Computed values

SbS₂ [C2/m]
functional: rVV10
lowest zone-center optical phonon frequency (negative if imaginary): 12.00 1/cm

V₃O₄ [I4/mmm]
functional: rVV10
remark: doubtful
D(E) averaged from about 0.2 eV below to about 0.2 eV above EF: 0.875 states/eV per atom
spin polarization near EF: 29.34 %
largest atomic spin magnetic moment: 1.534 μB

Ca₂LaNbO₆ [I4/m]
functional: vdW-DF
remark: doubtful: it includes the strain energy of another functional's geometry
E_f: -3.18 eV atom⁻¹

BaCaAg₂Zn₂ [P3̄m1]
functional: r²SCAN
E_f: -0.27 eV atom⁻¹

CdHg₂Zn₂Te₅ [R3m]
functional: Stillinger-Weber (force field)
remark: without LO-TO splitting
highest optical phonon frequency at Γ: 267 1/cm

Cu₂AlBSe₄ [I4̄], +3% [001] uniaxial strain, lateral dimensions fixed
functional: PET-MAD-S 1.6 (machine-learned potential)
strain energy: 5.582 meV/atom
uniaxial stress (tension positive): 3.063 GPa

CaMg₂N₂O₈ [P3̄]
functional: optPBE-vdW
E_f: -1.45 eV atom⁻¹

MgTiSe₃ [R3̄]
functional: GGA-PBEsol
bulk elastic modulus: 65 GPa

Ge2Si2C [R3m], +1.2% biaxial strain in the (0001) plane
functional: r²SCAN
cell length a: 3.649 Å
unit-cell parameter c: 44.89 Å
ρ_calc: 4.108 g/cc
nearest-neighbor distance averaged over all atoms: 2.148 Å
distance from silicon to the closest atom in its first coordination shell: 1.877 Å
longest center-to-vertex distance in the Si coordination polyhedron: 2.379 Å

SnPb₃S₃Se [R3m]
functional: r²SCAN
cell length a: 4.232 Å
unit-cell parameter c: 41.48 Å
ρ_calc: 7.091 g/cc
nearest-neighbor distance averaged over all atoms: 2.972 Å

Hf₂TiInC [P4/mmm]
functional: LDA
cell volume per atom: 16.4 Å³/atom

AlB2-type magnesium diboride
functional: PET-OMAD-S (machine-learned potential)
elastic constant C44: 67.90 GPa
highest Γ-point phonon frequency of the simulation cell: 774.3 1/cm
VRH Poisson's ratio: 0.185
longitudinal acoustic velocity (polycrystalline average): 10.84 km s⁻¹
isotropic aggregate VS: 6.740 km s⁻¹
θD from elastic constants: 1045 K
experimental value: Poisson's ratio = 0.183 (ceramic, resonant ultrasound spectroscopy), Debye temperature = 1050 K (fitted between 20 and 50 K, from the heat capacity's T³ term, on a powder)

molybdenum triiodide (MoI₃) [C2/m]
functional: r2SCAN+rVV10
net magnetic moment μ: 0.00 μB/atom

CaCuAg [Imma]
functional: MACE-MPA-0 (machine-learned potential)
E_f: -0.16 eV atom⁻¹

TiV₂MoO₆ [R3], biaxially strained by -1.2% in the (112̄0) plane
functional: PET-OMat-S (machine-learned potential)
lowest zone-center optical phonon frequency (negative if imaginary): 193.7 1/cm

Cu₃Rh₂Pt [P3m1]
functional: vdW-DF-C09
D(E) averaged from about 0.2 eV below to about 0.2 eV above EF: 1.193 states/eV per atom

Y₆BiO₁₂ [R3̄]
functional: r2SCAN+SOC
D(E) averaged from about 0.4 eV below to about 0.4 eV above EF: 0.577 states/eV per atom

InB₄N₅ [Imm2]
functional: MS2
electron effective mass m*: 0.50 m₀

Sc2GeSb2Te7 [P-3m1]
functional: SCAN+rVV10
E_f: -0.57 eV atom⁻¹

aluminum oxide (Al₂O₃) [R3̄]
functional: r²SCAN
ρ_calc: 3.794 g/cc
nearest-neighbor distance averaged over all atoms: 1.846 Å
cell length a: 4.802 Å
unit-cell parameter c: 13.41 Å
mean distance between the aluminum site and the 6 closest atoms: 1.916 Å
experimental value: Al2O3 (phase not stated): density = 3.95 g/cm³ (fibre)

V2CIn [P63/mmc]
functional: r²SCAN
remark: without LO-TO splitting
highest optical phonon frequency at Γ: 673 1/cm

SrAg₂S₂ [P3̄m1]
functional: HSE
computed Eg: 1.83 eV

Rb2HfF6 [P-3m1]
functional: r²SCAN
cell volume per atom: 17.1 Å³/atom
experimental value: volume = 17.43 Å³/atom (diffraction)

Ga₂Se₂S [Cm]
functional: PET-MAD-S 1.6 (machine-learned potential)
bulk elastic modulus: 23 GPa